formula	space group	system	measured	theory	remark	cell volume per atom [Å^3/atom]
orthorhombic Cu4Ge2Se3S3	Pmm2	Pmm2 configuration, 56% heteroatomic pairs	-	r2SCAN meta-GGA	-	19.9
tetragonal YCo2Si2	I4/mmm	at p = 20 GPa	-	OFR2	-	12.9
tetragonal TaTiN	P4/nmm	-	-	LAK	-	13.1
tetragonal Au4Cu3In	I4/mmm	[100] axis strained uniaxially by +1.6%	-	r2SCAN meta-GGA	-	15.8
trigonal Hf3TiS4Se4	P-3m1	(0001) plane strained biaxially by +0.5%	-	rev-vdW-DF2	-	22.8
cubic YNi2	Fd-3m	-	volume = 15.36 Å³/atom (diffraction)	DFT-LDA	-	14.2
tetragonal TiNb4	I4/m	-	-	DFT-LDA	-	17.0
Rb2Cu2TiS4	P42/mcm	-0.5% biaxial strain in the (001) plane	unstrained Rb2Cu2TiS4 (P42/mcm): volume = 22.95 Å³/atom (153 K, diffraction)	DFT (PBEsol)	-	22.2
rhombohedral In3GaTeSe3	R3m	[11-20] axis strained uniaxially by -0.8%	-	PET-OMat-S+D3(BJ) (machine-learned potential)	-	29.3
Ir3Zn2	R-3m	-	-	r2SCAN meta-GGA	-	14.0
tetragonal CrCo2PdN	P4/mmm	[001] axis strained uniaxially by +2.4%	-	MS1	-	11.5
Fr2TiH6	P-3m1	-	-	PET-MAD-S 1.6+D3(BJ) (machine-learned potential)	-	19.0
trigonal PtNi3Cu2	P-3m1	-	-	r2SCAN+rVV10	-	11.6
monoclinic Ga2F3	C2/m	-	-	r2SCAN meta-GGA	-	14.2
tetragonal Fe6GaCd	P4/mmm	-	-	BEEF-vdW	-	13.2
rhombohedral Bi3SbSeTe5	R3m	at p = 1 GPa	-	DFT-LDA	-	30.8
monoclinic Pd2Co8Ni	C2/m	-	-	DFT (PBEsol)	-	11.3
β-HgS	F-43m	[111] axis strained uniaxially by -1.2%	unstrained HgS (F-43m): volume = 25.05 Å³/atom (diffraction)	WC	-	25.6
orthorhombic In3Se	Imm2	-	-	HSE06 hybrid DFT	-	27.4
Hg5S3Se2	Cm	+0.8% uniaxial strain along [010]	-	Stillinger-Weber (force field)	-	26.3
delafossite RhPdO2	-	[0001] axis strained uniaxially by -1.6%	-	MACE-MPA-0 (machine-learned potential)	-	12.6
anti-ThCr2Si2-type La2BiO2	-	-	-	MACE-MPA-0 (machine-learned potential)	-	23.6
tetragonal Mn2Fe3Ni2	I4mm	-	-	DFT (PBEsol)	doubtful	10.4
NaSc2BiO6	R3	-	-	DFT-LDA	-	12.2